DFT results

crystal	space group	method	theoretical band gap [eV]	measured
tetragonal lead titanate	-	HSEsol	2.84	-
rhombohedral ordered Ga0.5Al1.5O3	R-3, rhombohedral	PBE0@PBE	7.03	Ga0.5Al1.5O3 (alloy, R-3c): band gap 7.88 eV (film, XPS energy-loss onset)